Computed values

Zr$_2$Ta$_4$C$_5$Si [Pm], manganese at the tantalum position (6-fold site), 1-in-8 replacement
functional: DFT (r2SCAN)
density of electronic states g(E) within roughly 0.4 eV on either side of the Fermi level: 0.310 states/eV per atom
spin polarisation near the Fermi level: 6.36 %
total magnetic moment per cell: 3.681 Bohr magnetons
maximum spin magnetic moment on a single atom: 3.712 Bohr magnetons

Mg$_3$Cd$_3$S$_2$Se$_4$ [P3m1], antimony at the cadmium position (next to 3 S and 1 Se), 1-in-12 replacement
functional: PET-OMat-S (machine-learned potential)
energy of substitution: 2.4 eV

MgSnP, thin (10$\bar{1}$1)-oriented layer, thickness: approx. 8 Å, indexing: ordered cell, substitution: Ge for outermost Sn
functional: DFT (LDA)
workfunction: 4.4 eV

HgZnSeTe [Pmn2$_1$], (110) surface, 7.7 Å thick layer
functional: N12-SX
remark: doubtful: this k-mesh is coarse for a metal
valence band maximum below the vacuum level: 5.7 eV

BiAlO$_3$ [Pcca], (001) surface, 4.9 Å thick layer
functional: WC
electron affinity χ: 2.5 eV

beta-ZrMo$_2$O$_8$
functional: DFT (r2SCAN)
atomic volume: 13 Å³ per atom
expt.: volume 13.00 Å³/atom (diffraction)

MgScIrPt [P4mm]
functional: r²SCAN+SOC
density of electronic states g(E) within roughly 0.4 eV on either side of the Fermi level: 0.224 states/eV per atom

alpha-UO$_3$ [P$\bar{3}$m1], (10$\bar{1}$0) surface, 9.8 Å thick layer
functional: N12-SX
theoretical minimum vertical band gap: 3.608 eV
expt.: bulk UO3 (P21): band gap 2.17 eV (experimental value quoted from Idriss)

Y$_8$PSe$_4$S$_3$ [R$\bar{3}$m], neutral interstitial selenium, simulation box of 32 atoms
functional: HSE12s
density of electronic states g(E) within roughly 0.4 eV on either side of the Fermi level: 0.312 states/eV per atom

A15 Nb3Ge [Pm-3n], Pb substituting for Ge, 1 in 8
functional: DFT (LDA)
remark: doubtful: it includes the strain energy of another functional's geometry
energy of substitution: 1.6 eV

Pt$_2$Se$_3$Te [C2/m], two-dimensional (2D) nanosheet, 1-layer slab
functional: DFT (LDA)
electron affinity χ: 4.4 eV

Ga$_2$AlN$_3$ [Pm], neutral antisite aluminum on the gallium sublattice (site 3 of 4), 24-atom supercell, referenced to the pure elements
functional: DFT (LDA)
remark: doubtful: it includes the strain energy of another functional's geometry
defect formation energy: -1.9 eV

CuInS2 [Pna21], (010) surface, 15.5 Å film
functional: hybrid DFT (HSE06)
valence band maximum below the vacuum level: 5.9 eV
expt.: CuInS2 (I-42d): ionisation energy 5.05 eV

ZrAg$_4$ [C2/m]
functional: vdW-DF3-opt2
theoretical E$_g$: 0.0 eV

VW [Fd$\bar{3}$m], (110) surface, 8.7 Å thick layer
functional: AM05
remark: doubtful: it includes the strain energy of another functional's geometry
surface energy per unit area: 3.4 J/m^2

CoGeTe [Pbca], neutral tellurium vacancy defect, 24-atom supercell, referenced to the pure elements
functional: DFT (LDA)
remark: doubtful: it includes the strain energy of another functional's geometry
defect formation energy: 3.1 eV

CaLa$_3$Te$_4$ [Cmmm], neutral calcium vacancy defect, simulation box of 32 atoms
functional: DFT (r2SCAN)
average outward relaxation of the first-neighbor shell around the defect: 0.023 Å
greatest distance moved by any host atom: 0.056 Å

VWAl [P3m1]
functional: PBEsol+DMFT
maximum dynamically screened moment of a d shell in the paramagnetic state: 0.139 Bohr magnetons
largest instantaneous d-shell magnetic moment: 1.812 Bohr magnetons
quasiparticle mass enhancement: 1.177

Zn7S4Te3 [R3m], neutral Cu interstitial, 42-atom cell
functional: r²SCAN+rVV10
remark: doubtful: the moment doesn't fit the electron count, so bands are partly filled on this k-mesh
total magnetic moment per cell: 0.556 Bohr magnetons
maximum spin magnetic moment on a single atom: 0.081 Bohr magnetons

Ba4ZnAg2Al [Pmm2]
functional: DFT (r2SCAN)
atomic volume: 36 Å³ per atom

LaMnGe [P4/nmm], neutral germanium vacancy defect, simulation box of 24 atoms
functional: hybrid DFT (HSE06)
total magnetic moment per cell: 28.59 Bohr magnetons
maximum spin magnetic moment on a single atom: 3.982 Bohr magnetons

GaAl$_4$P$_2$As$_3$ [Imm2], (100) surface, 7.9 Å thick layer
functional: DFT (r2SCAN)
electron affinity χ: 4.1 eV

Sc$_4$InAl$_2$N$_7$ [Cm], neutral scandium vacancy defect (site 4 of 4), simulation box of 42 atoms
functional: OFR2
remark: doubtful
total magnetic moment per cell: 1.038 Bohr magnetons

Cu$_2$Au$_2$InSb [Imm2]
functional: hybrid DFT (HSE06)
theoretical E$_g$: 0.0 eV

B20 PdAl, hafnium at the palladium position, 1-in-16 replacement
functional: hybrid DFT (HSE06)
density of electronic states g(E) within roughly 0.4 eV on either side of the Fermi level: 0.184 states/eV per atom

AgAl$_5$ [P4/mmm], gallium at the aluminum position (site 1 of 3), 1-in-20 replacement
functional: DFT-PBEsol
energy of substitution: 0.1 eV

In2Ga3N5 [Cm], neutral In-on-Ga antisite (site 3 of 3), 30-atom cell, from the pure elements
functional: DFT (r2SCAN)
defect formation energy: 1.0 eV

Si$_2$CGe [Pmc2$_1$], neutral silicon vacancy defect (site 2 of 4), simulation box of 32 atoms
functional: GAM
density of electronic states g(E) within roughly 0.4 eV on either side of the Fermi level: 0.151 states/eV per atom

BaCu4Se3 [Cmcm]
functional: HISS
theoretical width of the largest electronic gap close to E$_F$: 0.955 eV
theoretical energy separation between the highest filled and lowest empty states: 0.955 eV

fluorite-type CoSi2 [Fm-3m], Sb substituting for Co, 1 in 8
functional: DFT (r2SCAN)
cell length a: 5.440 Å
avg. dopant–NN distance (8 neighbors): 2.653 Å
atomic volume change ΔΩ/Ω$_0$: 7.247 %

Mn$_3$Ga$_2$Al [Cmmm], (100) surface, 5.7 Å thick layer
functional: hybrid DFT (HSE06)
theoretical E$_g$: 0.0 eV

La$_2$PtAuZn$_4$ [Amm2], neutral lanthanum vacancy defect (next to 3 Au and 10 Zn), simulation box of 32 atoms
functional: DFT (r2SCAN)
average outward relaxation of the first-neighbor shell around the defect: -0.163 Å
greatest distance moved by any host atom: 0.679 Å